Calculated properties

When ScNbO4 (space group Cmmm, no. 65) is calculated with LDA (remark: doubtful: it includes the strain energy of another functional's geometry), the enthalpy of formation is -3.40 eV per atom.
When ZnS (space group P6_3mc, no. 186) (uniaxial strain ε = -1.2% along [11-20]) is calculated with r²SCAN, the average lateral strain is 0.327 %.
When Co2B (space group I4/mcm) is calculated with LDA, the volume is 8.1 Å³/atom. Experiment gives Co2B (I4/mcm) a volume of 8.85 Å³/atom (diffraction).
We ran HSE06 on MgZnSn2P4O16 (space group C2/m, no. 12) ((001)-plane biaxial strain: +3%, cell clamped out of plane) and found that its computed minimum direct energy gap is 4.599 eV.
We ran HSE06 on In6AlSb7 (space group R3m, no. 160) ([1-100] axis strained by +1.5%, remaining dimensions unchanged) and found that its computed minimum direct energy gap is 0.360 eV.
We ran PBEsol on Co7Al (space group Fm-3m) (+1.6% biaxial strain in the (001) plane, other dimensions held) and found that its computed bandgap is 0.00 eV.
We ran HSE06@PBE on Ga2TeSe (space group P6_3mc, no. 186) (biaxial ε∥ = -0.8%, (0001) plane) and found that its computed bandgap is 1.23 eV. In the lab, GaTe0.5Se0.5 (alloy, monoclinic, C2/m) shows a band gap of 1.8 eV (nanostructure, photoluminescence).
When Cu3AgPb2S4Se2 (space group P1, no. 1) (cell parameters taken from Cu3AgSn2S4Se2) is calculated with PBEsol, the N(E) within ~0.4 eV of EF is 0.571 states/eV per atom.